Computed values

Crystal & Symmetry & Case & Method & Result & experiment \\
\hline
B4P3Sb & #215 & neutral P-site vacancy, simulation box of 32 atoms & HSE & calculated gap between filled and empty levels 0.000 eV & - \\
Zr3Ti4N7 & C2/m & neutral Zr-on-Ti antisite (site 1 of 2), 42-atom cell, from the pure elements & SevenNet-0 (machine-learned potential) & formation energy 0.24 eV & - \\
ZrTiO4 & C2/m & (001) surface, 14.5 Å film & GGA-PBE & ionization energy 6.88 eV & - \\
Al2GaLi3O6 & #12 & Hg replacing Al, 1-in-6 replacement & GGA-PBEsol & net spin moment of the cell 1 μB; largest spin moment on one atom 0.219 μB & - \\
HfS3Sn & #62 & (010) slab, 3.7 Å slab & LDA & calculated smallest direct gap 1.950 eV & - \\
trigermanium tetranitride & #159 & Al replacing Ge (site 2 of 2), 1-in-12 replacement & PET-OMat-S (machine-learned potential) & substitution energy -1.54 eV & - \\
HfO2 & P42/nmc & - & SevenNet-0 (machine-learned potential) & volume 11.3 Å³ per atom & HfO2 (P21/c): volume = 11.53 Å³/atom (diffraction) \\
Al2As2In3P3 & #8 & - & PET-MAD-S 1.6 (machine-learned potential) & volume 24.5 Å³ per atom & - \\